First-principles data

GW (G0W0 from r²SCAN) predicts that orthorhombic LaSe2 (space group Immm, orthorhombic) has a calculated band gap of 2.05 eV. When LaSe2 (P21/c) is measured, the band gap is 1.06 eV (film, optical transmission).
PBEsol predicts that NaPdO6I (space group P312) has a calculated band gap of 1.69 eV.
HSE06 predicts that the (001) surface plane of tetragonal RuAl2 (space group I4/mmm, tetragonal) (thickness t = 4.2 Å) has a calculated band gap of 0.00 eV. When bulk RuAl2 (Fddd) is measured, the band gap is 0.3 eV (polycrystal, 95% dense, Arrhenius fit of resistivity above 500 K).
HSE06 gives chalcopyrite AgInSe2 (space group I-42d, tetragonal) a calculated band gap of 0.98 eV. Experimentally, it has a band gap of 1.23 eV (chalcopyrite, 100 K, optical absorption).
WC gives orthorhombic Sc6Ru5 (space group Immm, orthorhombic) a calculated band gap of 0.00 eV.
HSE06 predicts that VHf2TaC4 (space group R-3m) has a calculated band gap of 0.00 eV.
HISS gives the (010) surface of LiLa2NbO6 (space group P21/c) (5.8 Å film) a calculated band gap of 5.29 eV.
HSE06+D3(BJ) gives monoclinic In2Ga4Te5Se (space group Cm, monoclinic) a calculated band gap of 1.54 eV.
PBEsol+DMFT predicts that a 2D sheet of monoclinic CrGaSe3 (space group P21/m, monoclinic) (1L nanosheet) has a calculated band gap of 1.01 eV.
r²SCAN+D3(BJ)-ATM gives monoclinic FrCdI3 (space group C2/m, monoclinic) a calculated band gap of 3.19 eV.
HSE06 gives the (100) surface plane of orthorhombic HfNb2TiO8 (space group Imm2, orthorhombic) (thickness t = 10.1 Å) a calculated band gap of 0.00 eV.
r²SCAN+SOC gives the (110) surface plane of orthorhombic MgZr3Pt2PdAl2 (space group Amm2, orthorhombic) (thickness t = 5.2 Å) a calculated band gap of 0.00 eV.
r²SCAN+rVV10 predicts that monoclinic Ti5V3C2N2 (space group Cm, monoclinic) has a calculated band gap of 0.00 eV.
PBEsol predicts that orthorhombic SrSnO3 (space group Imma, orthorhombic) has a calculated band gap of 1.85 eV. Experiment gives SrSnO3 (Pnma) a band gap of 4.0 eV (approximate value).
sX-LDA predicts that AgCuS (space group Pnma) has a calculated band gap of 1.11 eV. In the lab, AgCuS (room-temperature orthorhombic (beta), Cmc21) shows a band gap of 0.9 eV (optical diffuse reflectance).
HSE03+SOC predicts that the (100) surface plane of tetragonal IrRhGe4 (space group I41/amd, tetragonal) (thickness t = 8.3 Å) has a calculated band gap of 0.00 eV.
HISS gives monoclinic Pt7Ag4 (space group C2/m, monoclinic) a calculated band gap of 0.00 eV.
r2SCAN gives a (11-20)-oriented film of CoNiCu3 (≈7 Å thick, Co → Pt substitution at the outermost Co sites) a calculated band gap of 0.00 eV.
HSE06 predicts that the (010) surface plane of monoclinic Sc2FeSi2 (space group C2/m, monoclinic) (thickness t = 3.9 Å) has a calculated band gap of 0.00 eV.
vdW-DF3-opt1 predicts that monoclinic Ti4Zn2Al3Ga3 (space group Cm, monoclinic) has a calculated band gap of 0.00 eV.
PBEsol+DMFT gives a 2D sheet of orthorhombic InCrS3 (space group Cmc21, orthorhombic) (2 layers thick) a calculated band gap of 1.39 eV.
PBEsol predicts that BaSr2Mg2As4 (space group C2/m) has a calculated band gap of 0.00 eV.
optB86b-vdW predicts that monoclinic Sr4Mg4GaSiSn2 (space group Pm, monoclinic) has a calculated band gap of 0.00 eV.
PBEsol+D3(BJ) gives a (110)-oriented film of KNa2P (~8 Å thick, indexed on the ordered crystal's axes, outermost Na replaced by Li) a calculated band gap of 0.30 eV.